Calculated properties

Fe3Si [Fm-3m], -2.4% uniaxial strain along [001] by PBEsol+DMFT -> largest lasting moment of a d shell in the paramagnet 2.337 μB, largest instantaneous moment of a d shell 2.605 μB
SO2 [Aea2, no. 41] by RPA@r²SCAN -> formation energy -1.1 eV/atom
PbB2O3F2 [P31m, no. 157] by AFQMC -> cohesive energy 5.778 eV/atom
CdYAl4 intermetallic [Immm, no. 71] by SevenNet-l3i5 (machine-learned potential) -> shear modulus (Hill average) 25.18 GPa, Young's modulus (Hill average) 66.28 GPa, Poisson's ratio (Hill average) 0.316, longitudinal speed of sound in a polycrystal 4.677 km/s, transverse speed of sound in a polycrystal 2.426 km/s, elastic Debye temperature 297.8 K
Ba4GeP [P4/mmm, no. 123] by HISS -> volume 40 Å³/atom
HfIn5 intermetallic [Cmmm, no. 65] by r2SCAN meta-GGA -> volume 24 Å³/atom
SiP [R3m] by r²SCAN+D3(BJ) -> lattice constant a 3.507 Å, lattice constant c 22.89 Å, density 2.413 g/cm³, mean distance to the nearest neighbour 2.257 Å, mean distance from Si to its 4 nearest neighbours 2.282 Å [experiment: SiP (Cmc21): density = 2.4 g/cm³ (powder)]
LaHgAsO [P4/nmm, no. 129] by SCAN+rVV10 -> volume 20 Å³/atom
hexagonal Sc3In [P63/mmc] by DFT (PBEsol) -> volume 22 Å³/atom [experiment: volume = 23.13 Å³/atom (diffraction)]
cesium lithium indium fluoride (Cs2LiInF6) [P-3m1, no. 164] by optB88-vdW -> elastic constant C33 81.49 GPa, elastic constant C44 8.07 GPa, Poisson's ratio (Hill average) 0.318, longitudinal speed of sound in a polycrystal 3.305 km/s, transverse speed of sound in a polycrystal 1.709 km/s, elastic Debye temperature 216.8 K
BaNiSn3 [I4mm], -1% biaxial strain in the (001) plane by PBEsol+DMFT -> largest lasting moment of a d shell in the paramagnet 0.042 μB, largest instantaneous moment of a d shell 0.939 μB, mass enhancement of the quasiparticles 1.093
AlCu intermetallic [P6/mmm, no. 191] by HSE06 hybrid DFT (remark: doubtful: differences from other cells or methods may come from unequal k-meshes, smearings or other settings; without LO-TO splitting) -> highest zone-center phonon 344 cm-1
K2Li4BiSb [Pmm2], -2.25% uniaxial strain along [001] by r2SCAN meta-GGA -> calculated smallest direct gap 1.082 eV
VMnIrNi intermetallic [Pmmm, no. 47], +2% uniaxial strain along [100], other dimensions held by r2SCAN meta-GGA (remark: doubtful) -> magnetic moment 0.6 μB/atom
SnAs2S2Te2 [R3m] by MACE-MPA-0 (machine-learned potential) (remark: doubtful: it includes the strain energy of another functional's geometry) -> formation energy -0.1 eV/atom
FrCsAgGaF6 [F-43m] by PET-MAD-S 1.6 (machine-learned potential) -> formation energy -2.7 eV/atom
SrCd2PtPb [I4mm] by MACE-MPA-0 (machine-learned potential) -> lowest optical phonon at the zone centre (negative if imaginary) 48.01 cm⁻¹
Ba2Au3Ga intermetallic [Pmm2, no. 25] by DFT-LDA (remark: doubtful: it includes the strain energy of another functional's geometry) -> formation energy -0.6 eV/atom
RhAg2 [I4/mmm] by HSE06 hybrid DFT -> density of states within about 0.2 eV of the Fermi level 0.379 states/eV per atom, spin polarisation near the Fermi level -34.78 %, largest spin moment on one atom 1.312 μB
RbCl2F [P4/mmm, no. 123], +1% uniaxial strain along [100], other dimensions held by vdW-DF-C09 -> lowest optical phonon at the zone centre (negative if imaginary) 60.52 cm⁻¹
magnesium scandium hafnium oxide (MgSc2HfO6) [R-3, no. 148] by TM -> volume 12 Å³/atom
strontium palladium phosphide (SrPd2P2) [I4/mmm, no. 139] by r2SCAN meta-GGA -> resistivity times mean free path, ρλ (along c) 10.06 10⁻¹⁶ Ω m²
calcium silver gallium telluride (Ca2AgGaTe4) [I-42m, no. 121] by r2SCAN meta-GGA (remark: without LO-TO splitting) -> highest zone-center phonon 208 cm-1
copper thorium bromide (Cu2ThBr6) [P-31m, no. 162] by r²SCAN+D3(BJ) -> lowest optical phonon at the zone centre (negative if imaginary) -35.34 cm⁻¹
Si3GeS4Se4 [P1, no. 1] by r²SCAN+D3(BJ) -> volume 25 Å³/atom
barium gold oxide (BaAuO2) [C2/m, no. 12] by HSE06 hybrid DFT -> density of states within about 0.4 eV of the Fermi level 1.057 states/eV per atom
Yb4Sb2O [I4/mmm, no. 139], on the lattice of Eu4Sb2O by DFT (PBEsol) (remark: 4f levels left out) -> density of states within about 0.2 eV of the Fermi level 2.814 states/eV per atom
Rh3Sn intermetallic [I4/mmm, no. 139], -3% biaxial strain in the (100) plane, other dimensions held by r2SCAN meta-GGA (remark: without LO-TO splitting) -> highest zone-center phonon 258 cm-1
Rb2Na2TiTe4 [C222] by HSE06 hybrid DFT -> calculated smallest direct gap 2.210 eV
TiLi intermetallic [P4/nmm, no. 129] by DFT (PBEsol) -> volume 18 Å³/atom
ZrAgAl intermetallic [Amm2, no. 38] by mBEEF -> density of states within about 0.4 eV of the Fermi level 0.637 states/eV per atom
α-SnSe [Pnma, no. 62], +4.5% shear strain between [010] and [100] by HSE06 hybrid DFT -> calculated smallest direct gap 1.341 eV [experiment: unstrained SnSe (orthorhombic layered Pmcn, Pnma): smallest direct gap = 1.05 eV (300 K, polarised white-light reflection/transmission)]